{"compound": "Fe3GaBi", "space_group": "R-3m", "system": "+1.6% biaxial strain in the (0001) plane, other dimensions held", "method": "GGA-PBEsol", "density of states within about 0.2 eV of the Fermi level [states/eV per atom]": 0.657, "spin polarisation near the Fermi level [%]": -7.67, "largest spin moment on one atom [μB]": 2.230}
{"compound": "W2Mo2S5Se3", "space_group": "Pm", "system": "-2.4% uniaxial strain along [100]", "method": "PBE+D3(BJ)", "volume [Å³/atom]": 18}
{"compound": "Ta2O5 (tantala)", "space_group": "Pmmn, orthorhombic", "system": "ε_biax = -1% in the (001) plane", "method": "GGA-PBE", "lattice constant a [Å]": 3.832, "lattice constant b [Å]": 12.99, "lattice constant c [Å]": 3.922, "density [g/cm³]": 7.515, "mean distance to the nearest neighbour [Å]": 1.905, "shortest distance from O to its first shell of neighbours [Å]": 1.865, "expt.": "unstrained Ta2O5 (phase not stated): density = 8.2 g/cm³ (given as specific gravity)"}
{"compound": "SnZrSrCaO6", "space_group": "F-43m, cubic", "method": "GGA-PBEsol", "volume [Å³/atom]": 14}
{"compound": "SnSi7", "space_group": "P-43m", "method": "HSE06@PBE", "computed band gap [eV]": 0.7}
{"compound": "Ni2Fe3", "space_group": "C2/m, monoclinic", "system": "-2.25% uniaxial strain parallel to [001]", "method": "GGA-PBEsol", "remark": "doubtful", "energy relative to the unstrained cell [meV/atom]": 6.618}
{"compound": "tetragonal PbTiO3", "space_group": "P4mm", "system": "+2% biaxial strain in the (001) plane", "method": "GW (G0W0 from LDA)", "computed smallest direct gap [eV]": 3.297}
{"compound": "Ge4Si3C", "space_group": "P3m1, trigonal", "method": "SevenNet-l3i5 (machine-learned potential)", "formation energy [eV/atom]": 0.3}
{"compound": "ZrTi2SrO6", "space_group": "P4/mmm, tetragonal", "system": "at a pressure of 8 GPa", "method": "r²SCAN", "remark": "doubtful", "net magnetic moment [μB/atom]": 0.0}
{"compound": "B3P2As", "space_group": "Cm", "method": "DFT-LDA", "volume [Å³/atom]": 12}
{"compound": "w-BN", "space_group": "P63mc", "system": "+1.5% biaxial strain in the (0001) plane, other dimensions held", "method": "GFN1-xTB (tight binding)", "energy relative to the unstrained cell [meV/atom]": 8.576, "mean in-plane stress, positive in tension [GPa]": 14.98}
{"compound": "PtSc", "space_group": "Pm-3m, cubic", "system": "with the lattice vectors of ScRu", "method": "GGA-PBE", "remark": "doubtful", "density of states within about 0.2 eV of the Fermi level [states/eV per atom]": 0.580}
{"compound": "CuGeSb2Te5", "space_group": "P3m1, trigonal", "system": "-0.5% uniaxial strain parallel to [1-100]", "method": "rev-vdW-DF2", "volume [Å³/atom]": 28}
{"compound": "rock-salt tin monosulfide", "method": "rVV10", "density [g/cm³]": 4.899, "mean distance to the nearest neighbour [Å]": 2.945, "lattice constant a [Å]": 5.891, "shortest distance from Sn to another atom [Å]": 2.945, "expt.": "a = 5.8 Å (NaCl type, 298 K); SnS (herzenbergite, Pnma): density = 5.22 g/cm³"}
{"compound": "Ti2SrCaO6", "space_group": "P4/mmm, tetragonal", "method": "DFT-LDA", "remark": "doubtful: it includes the strain energy of another functional's geometry", "formation energy [eV/atom]": -3.5}
{"compound": "Pt3Nb5Si8", "space_group": "Pm, monoclinic", "method": "r²SCAN", "density [g/cm³]": 8.725, "mean distance to the nearest neighbour [Å]": 2.487, "lattice constant a [Å]": 6.571, "lattice constant b [Å]": 3.560, "lattice constant c [Å]": 10.40, "β of the conventional cell [°]": 94.40}
{"compound": "NbTi5C3N3", "space_group": "Cm, monoclinic", "system": "-2.4% uniaxial strain parallel to [100]", "method": "r²SCAN", "lattice constant a [Å]": 9.885, "lattice constant b [Å]": 3.068, "lattice constant c [Å]": 8.638, "density [g/cm³]": 5.720, "mean distance to the nearest neighbour [Å]": 2.109, "shortest distance from C to its first shell of neighbours [Å]": 2.063}
{"compound": "Sn3GeO4", "space_group": "Cm", "system": "at 8 GPa", "method": "rev-vdW-DF2", "remark": "doubtful", "shortest distance from Ge to its first shell of neighbours [Å]": 1.929}
{"compound": "Pb3Cd3S2Se4", "space_group": "P4mm", "method": "r²SCAN", "volume [Å³/atom]": 26}
{"compound": "Ni2YSi2", "space_group": "I4/mmm, tetragonal", "method": "GGA-PBE", "volume [Å³/atom]": 15, "expt.": "volume = 14.97 Å³/atom (diffraction)"}
{"compound": "Li3Co2NiO6", "space_group": "C2/m", "system": "-1.6% biaxial strain in the (001) plane", "method": "PET-OMat-S (machine-learned potential)", "volume [Å³/atom]": 8}
{"compound": "HfVTe4", "system": "sheet", "method": "GGA-PBEsol", "density of states within about 0.2 eV of the Fermi level [states/eV per atom]": 0.532, "spin polarisation near the Fermi level [%]": 54.08, "largest spin moment on one atom [μB]": 1.355}
{"compound": "MnPtSb", "space_group": "P42/mmc", "method": "rev-vdW-DF2", "density of states within about 0.2 eV of the Fermi level [states/eV per atom]": 0.475, "spin polarisation near the Fermi level [%]": -15.14, "largest spin moment on one atom [μB]": 3.947, "expt.": "MnPtSb (F-43m): ordered moment = 4.02 μB (for Mn, the spin part alone, by x-ray magnetic circular dichroism)"}
{"compound": "MnBr2 (manganese bromide)", "space_group": "C2/m, monoclinic", "system": "ε_biax = +1.6% in the (001) plane", "method": "MS2", "net magnetic moment [μB/atom]": 0.0}